First-principles data

## FeLi2Te2 in P-4m2, #115, ↑↓↑↓ spin stacking of (100) planes
DFT-PBE results
largest local spin magnetic moment μ_spin: 3.150 Bohr magnetons
E − EFM (reference started ferromagnetic): -54.58 meV per Fe atom

## TiHfSi2 in Pmn21, #31, under uniaxial strain of +2% in the [100] direction
DFT-PBEsol results
mean atomic volume: 15.7 Å³/atom

## Cd2AsI in R3m, #160
r2SCAN+D3(BJ) results
heat of formation: -0.39 eV per atom

## GaIn2As3 in I-4m2, #119, +2.4% biaxial strain parallel to (001)
PET-OMat-S (machine-learned potential) results
remark: without LO-TO splitting
ω_max(Γ): 220 cm⁻¹

## CuCrSnS4 in Imma, +3% shear strain between [100] and [001]
DFT-PBEsol results
average nearest-neighbour interatomic distance: 2.330 Å
shortest Cr nearest-neighbour distance: 2.366 Å
distance from chromium to the furthest atom in its first coordination sphere: 2.411 Å

## NiBe in Pm-3m, #221
AM05 results
density of states N(E) averaged over approximately EF ± 0.2 eV: 0.481 states/eV per atom
average electron speed at the Fermi level: 4.353 10⁵ m/s

## AlGaP2 in R3m, #160
PBE+D3(BJ) results
remark: without LO-TO splitting
ω_max(Γ): 445 cm⁻¹

## lithium tetrabromogallate in Cmmm, #65
DFT-r2SCAN results
harmonic average of the effective mass of holes over crystal directions: 1.098 m_0

## MnCdSe2 in P3m1, #156, constrained to the CdZnSe2 lattice
DFT-PBEsol results
magnetic moment: 1.25 Bohr magnetons per atom

## TiAl2PbO6 in I-42m, #121
mBJ results
calculated min. direct gap: 1.537 eV

## Al3AsSb2 in Imm2, #44
GW (G0W0 from PBEsol) results
calculated min. direct gap: 1.688 eV

## Ga3P2N in Cmc21
DFT-PBEsol results
lattice constant a: 10.86 Å
b lattice parameter: 6.234 Å
c: 5.905 Å
volumetric mass density: 4.737 g/cm³
average nearest-neighbour interatomic distance: 2.095 Å
shortest Ga nearest-neighbour distance: 1.966 Å

## EuB2C in Pbam, #55
PBE+U results
magnetic moment: 1.75 Bohr magnetons per atom

## TiZrS4 in P-3m1, #164
DFT (LDA) results
calculated band gap: 0.00 eV

## NbWTa2S3Te3Se2 in P3m1, -1% biaxial strain in the (0001) plane
DFT-r2SCAN results
remark: doubtful: it includes the strain energy of another functional's geometry
strain energy: -0.583 meV per atom

## TaZrCN in R3m, #160
DFT-PBE results
density of states N(E) averaged over approximately EF ± 0.2 eV: 0.306 states/eV per atom
average electron speed at the Fermi level: 7.377 10⁵ m/s

## CrTa5C3N3 in Imm2, #44
DFT-PBE results
density of states N(E) averaged over approximately EF ± 0.4 eV: 0.282 states/eV per atom

## LiFe3 in Pm-3m, #221
PET-OMat-S (machine-learned potential) results
softest optical mode frequency at q = 0 (negative if unstable): 217.5 cm⁻¹

## Sn2AsF in Pmn21, #31
rev-vdW-DF2 results
volumetric mass density: 5.424 g/cm³
average nearest-neighbour interatomic distance: 2.512 Å
lattice constant a: 3.990 Å
b lattice parameter: 9.844 Å
c: 5.166 Å
average nearest-neighbor distance at the 4-coordinate As site: 2.715 Å

## TiHfPb2O6 in R3m, #160
DFT-PBE results
remark: without LO-TO splitting
ω_max(Γ): 778 cm⁻¹

## Al2GaAsSb2 in Imm2, #44, at a pressure of 4.5 GPa
DFT-PBEsol results
mean atomic volume: 25.2 Å³/atom

## AlGaCu2Te4 in I-4, #82, under uniaxial strain of +1.2% in the [100] direction
PBE+D3(BJ) results
calculated min. direct gap: 0.372 eV
measured: AlGaCu2Te4 (alloy, I-42d): band gap 1.45 eV (nanostructure)

## In3I2Br in P-6m2, #187
DFT (LDA) results
calculated band gap: 0.31 eV

## Ge11C in P3m1, #156
MACE-MPA-0 (machine-learned potential) results
mean atomic volume: 21.6 Å³/atom